According to DFT (PBEsol), Sr₅Rh₂Pd₂Ge₄H₅F (I4̄m2) has a crystallographic density Dx of 5.82 g/cm^3 and a density of states at the Fermi level of 0.20 per eV per atom. According to HSE06 with independent particles, at long wavelengths, AgBiS2 (P3121) (wavelength: 248) has a zero-frequency refractive index n(0) from HSE06 bands in the IPA of 3.22 and a HSE06 independent-particle birefringence in the long-wavelength limit of 0.133. At the Boltzmann equation in r2SCAN+rVV10 level, CuCdAuSiTe₄ (Pc) shows a fractional contribution of intermode tunnelling to κph at room temperature from the phonon Boltzmann equation in r2SCAN of 28.66 %, a highest-to-lowest directional ratio of lattice thermal conductivity κl at room temperature obtained by solving the BTE with r2SCAN force constants of 1.37, a lattice thermal conductivity along the least conductive direction at room temperature (BTE, r2SCAN) of 0.37 W m⁻¹ K⁻¹ and a ⟨Γ/ω⟩ (phonon BTE, r2SCAN, 300 K) of 6.45 %. According to r2SCAN+rVV10, Cs₃(P₂O₂F₁₀)(PF₆) (P1̄) has a bulk elastic modulus of 20 GPa. At the r2SCAN, with independent particles level, CuAlOTe (P4/nmm) shows a 365 nm k value of the film of 1.80 and an index of refraction of the film at 365 nm of 1.95. According to r2SCAN meta-GGA, the yttrium cadmium scandium oxide YCdScO₄ (Pnma) has a net magnetization of 0.00 μB per atom. At the r2SCANh level, LiZn2Ga5P8H4 (I-4m2) shows an optical dielectric constant of 7.80, a lowest zone-center optical phonon frequency of 44 cm^-1 and an ω_max(Γ) with LO–TO splitting of 2523 cm^-1. At the r2SCAN meta-GGA level, the (10-10) surface of Al3BS6 (P63) shows a surface energy γ of 0.48 J/m^2. According to r2SCAN meta-GGA, the (0001) surface of Cs2SeO3 (P-3m1) has a surface energy γ of 0.18 J/m^2. At the r2SCAN meta-GGA level, Fe₄Co₃Ni intermetallic (Im3̄m) shows an elastic shear modulus of 89 GPa and an elastic modulus of 231 GPa. At the r2SCAN meta-GGA level, defect chalcopyrite zinc aluminum telluride shows a cell volume per atom of 31.1 A^3/atom. At the r2SCAN meta-GGA level, In2O3 (C2/m) (no spin) shows an enthalpy of formation of -1.77 eV atom⁻¹. As measured, In2O3 (Ia-3) has a formation enthalpy of -925.8 kJ/mol (298 K, Kubaschewski thermochemical tables). At the r2SCAN meta-GGA level, a (112) slab of yttrium copper silicide YCu₂Si₂ (I4/mmm) shows a workfunction of 4.38 eV. According to the Boltzmann equation for a metal (r2SCAN, scaled by Ziman's formula, with PBEsol's spin-orbit correction), Ta₃Ru₂ intermetallic (R3̄m) (spin-orbit: if heavy) has a phonon-limited resistivity at 77 K from the Ziman formula (r2SCAN, including any spin-orbit correction) of 20.77 μΩ·cm. According to r2SCAN+rVV10, a (100) slab of tin tantalum oxide SnTa₂O₆ (C2/c) has an ionization potential (IP) of 5.40 eV. According to r2SCAN+rVV10, Ba₃IrBi intermetallic (Cmcm) has a cell volume per atom of 37.9 A^3/atom. At the r2SCAN meta-GGA level, V₂MnFe₅ intermetallic (P4/mmm) shows a calculated band gap of 0.00 eV. At the r2SCAN meta-GGA level, Cs4BaSr3Sb3AsO12 (P3) shows an elastic shear modulus of 20 GPa and an elastic modulus of 49 GPa. According to r2SCAN's bands fitted to HSE06's (with spin-orbit coupling), the silver copper tantalum selenide AgCu₂TaSe₄ (P4̄2m) (temperature: 600, bands: hse06, carriers: holes, doping: 19) has a HSE06+SOC band gap of the bands used of 2.32 eV. At the r2SCAN meta-GGA level, Ag₄SbPS₆ (Cm) shows a cell volume per atom of 22.4 A^3/atom. At the Boltzmann equation in r2SCAN level, CrN₂ (chromium dinitride) (P6₃/mmc) shows a fractional contribution of intermode tunnelling to κph at room temperature from the phonon Boltzmann equation in r2SCAN of 0.05 %, a highest-to-lowest directional ratio of lattice thermal conductivity κl at room temperature obtained by solving the BTE with r2SCAN force constants of 1.23, a lattice thermal conductivity along the least conductive direction at room temperature (BTE, r2SCAN) of 165.84 W m⁻¹ K⁻¹, a ⟨Γ/ω⟩ (phonon BTE, r2SCAN, 300 K) of 0.19 % and an average lattice thermal conductivity at room temperature (r2SCAN) of 178.6 W m⁻¹ K⁻¹. According to r2SCAN meta-GGA, Sc₄NbOs₄Rh intermetallic (P4/m) has a width of the photon-energy interval showing hyperbolic behaviour of 0.00 eV, a CIELAB chroma C*ab of 3, a CIELAB lightness of 76, a color coordinate a* of 2, a CIELAB yellow-blue coordinate b* of -3 and a minimum plasma frequency over polarization directions of 5.26 eV. According to HSE06 hybrid DFT, the magnesium silver gold antimonide Mg₄Ag₃AuSb₄ (I4̄c2) has a calculated band gap of 0.18 eV. According to r2SCAN meta-GGA, the tin antimonide Sn₄Sb (R3̄m) has a net magnetization of 0.00 μB per atom.